Calculated properties

AlSbTa₆ (100) surface (Pm-3) by r2SCAN -> γ_surf 2.24 J/m2
antifluorite Ag2Te (Fm-3m) by r2SCAN -> shear modulus 2 GPa, modulus of elasticity 6 GPa
MgMnO₆Ti₂ (R3) by r2SCAN -> magnetic moment per atom 0.00 μ_B/atom
Co₂MnSi (Imm2) by r2SCAN -> E_form -0.29 eV atom⁻¹ [observed: Co2MnSi (Fm-3m): formation enthalpy = -169 kJ/mol (at 298 K, by direct synthesis calorimetry)]
Fe3Al2Si3 (P-1) by derived from the RPA on the volume (on r2SCAN's orbitals) -> RPA mass density 5.121 g/cm³
Ca₃O₈V₂ (C2/m) by HSE06 -> calculated bandgap 5.09 eV [observed: Ca3O8V2 (R3c): optical gap = 3.5 eV (fundamental absorption boundary, optical absorption)]
Fe₇Mn (Im-3m) by r2SCAN -> magnetic moment per atom 2.78 μ_B/atom
Heusler Co₂GaTa, j: 1.1, double counting: fixed, bands: r2scan, kelvin: 600 by r2SCAN+DMFT at 600 K with J = 1.1 eV and a fixed double counting, paramagnetic -> band gap of the paramagnetic state from DMFT 0.0 eV, maximum single-axis long-lived local moment of the paramagnetic phase from DMFT 0.52 Bohr magnetons, maximum DMFT instantaneous local moment √⟨m_z²⟩ 1.47 Bohr magnetons
CoO₅RuSr (C2/c) by HSE06 -> calculated bandgap 1.60 eV
B₆Co₂₁Ga₂ (Fm-3m) by r2SCAN -> ρ 8.53 g/cm³, formation energy with respect to competing phases 33 meV atom⁻¹, cohesive energy 5.01 eV atom⁻¹, total DOS at the Fermi energy 0.89 per eV per atom
Li₂Mn₃O₈Si₂ (P1), element: Mn by PBEsol+U+V -> average linear-response Hubbard U 6.56 eV, mean extended Hubbard parameter V for metal–ligand pairs (linear response) 1.05 eV, PBEsol+U+V d-orbital weight at the VBM 23 %
CuPt-ordered GaAlAs2 (R3m) by HSE06 -> calculated minimum vertical gap between the valence and conduction bands 1.72 eV, calculated E_gap with SO coupling 1.61 eV
MoO₅Ta (C2/c) by r2SCAN+U -> spin-spiral energy gain over the lowest collinear state 0.1 meV per magnetic atom
VCr2C2 (Cmcm) by r2SCAN+DMFT at 600 K with a fixed double counting -> percentage of magnetic-ion-derived states at the poorer edge of the DMFT gap Eg, reported as 0 if Eg is zero or set by a wide band 0.00 %
Rh2O3(II)-type Al₂O₃ by r2SCANh -> calculated bandgap 7.58 eV [observed: Al2O3 (phase not stated): band gap = 8.8 eV]
MgPdTe (F-43m) by HSE06 with spin-orbit coupling -> SOC-included electronic gap at the HSE06 level 0.00 eV, E_inv (HSE06, negative for inverted bands) -1.31 eV
Cu₃Sn (P6₃/mmc) by r2SCAN -> V/N 14.0 Å3/atom [observed: Cu3Sn (Cmcm): volume = 14.27 Å³/atom (293 K, diffraction)]
SrNb2O4 (Pbcm) by r2SCAN -> E_form -2.90 eV atom⁻¹
BaF₆Sn (R-3m) by r2SCAN+rVV10 -> calculated bandgap 6.10 eV
Se₃TeTl₄ (C2/c) by r2SCAN+rVV10 (remark: the crystal is unstable) -> ΔE for loss of solid elemental Se -0.09 eV per Se atom
wurtzite CdSe (P63mc), (10-10) surface by r2SCAN+rVV10 -> E_vac − E_VBM 5.97 eV [observed: CdSe (P63mc): ionisation energy = 6.62 eV (photoemission)]
LiPtZn₃ (Cmcm) by r2SCAN -> V/N 13.7 Å3/atom
In8As7P (F-43m) by G0W0 with spin-orbit coupling -> calculated bandgap 0.40 eV
GdGe₂KZn₂ (P6₃/mmc) by r2SCAN (remark: the magnetic order is undecided) -> magnetic moment per atom 0.00 μ_B/atom
FeIr₄ (I4/m) by r2SCAN -> magnetic moment per atom 0.00 μ_B/atom
C₃Sc₄ (100) surface (I-43d) by r2SCAN+rVV10 -> γ_surf 2.10 J/m2
murdochite-type MnNi₆O₈ (Fm-3m) by derived from the RPA on the spins' coupling (on r2SCAN+U's orbitals) -> magnitude of the RPA energy difference between FM and the most stable non-FM spin configuration 95 meV per magnetic atom
CrMn₃ (Cm) by r2SCAN -> V/N 14.7 Å3/atom
Co₄Fe₃ (I4/mmm) by r2SCAN -> magnetization μ_0M (r2SCAN) 2.36 T, self-consistent anisotropy field Ba at the r2SCAN level -0.2 T, self-consistent r2SCAN energy-product limit 0 kJ/m³, dimensionless magnetic hardness calculated self-consistently with r²SCAN 0.00
BaLa₂O₄ (311) surface (Fd-3m) by r2SCAN -> E_vac − E_VBM 3.42 eV
CrS₅Sr₃ (P6₃/mcm) by r2SCAN -> maximum local magnetic moment 2.70 Bohr magnetons, spontaneous magnetization 0.00 T, abs((N_↑ − N_↓)/(N_↑ + N_↓)) at EF 0.00 %, energy of the lowest non-ferromagnetic order relative to the ferromagnetic state -46 meV per magnetic atom
wurtzite-stannite Cu₂Se₄SiZn by HSE06 -> modulus of elasticity 76.7 GPa, shear modulus 29 GPa, bulk modulus 65 GPa, A^U 0.23